| formula | symmetry | case | method | cell volume per atom [A^3/atom] | experiment |
|---|---|---|---|---|---|
| Sn₂GePb₂ | No. 160 | - | MACE-MPA-0 (machine-learned potential) | 35.7 | - |
| CdHgTe₂ | No. 156 | - | DFT-LDA | 33.8 | - |
| Sr₂ZrRuO₆ | No. 87 | - | SevenNet-0 (machine-learned potential) | 13.5 | - |
| VMo₂CrN₄ | No. 187 | - | MACE-MPA-0 (machine-learned potential) | 9.3 | - |
| ZnGeN2 | R3m | at 2.5 GPa | PET-OMat-S (machine-learned potential) | 11.7 | ZnGeN2 (Pna21) at ambient pressure: volume 11.40 Å³/atom (diffraction) |
| CoNiGeSi | P21/m | - | PET-OMat-S (machine-learned potential) | 12.7 | - |
| VWCrN₃ | No. 156 | - | DFT (PBEsol) | 8.9 | - |
| AuCuSn2 | Pnnm | - | MACE-MPA-0 (machine-learned potential) | 21.7 | - |
| SiC (carborundum) | No. 194 | 10 GPa | CHGNet 0.3.0 (machine-learned potential) | 8.2 | SiC (R3m) at ambient pressure: volume 10.33 Å³/atom (diffraction) |
| rock-salt ScSb | Fm-3m | - | RPBE | 26.1 | volume 24.87 Å³/atom (diffraction) |
| La₂NiIn₅Ga₅ | No. 119 | -0.8% (001) biaxial strain | SevenNet-0 (machine-learned potential) | 23.6 | - |
| Zr₃VN | No. 63 | - | PET-OMat-S (machine-learned potential) | 17.1 | - |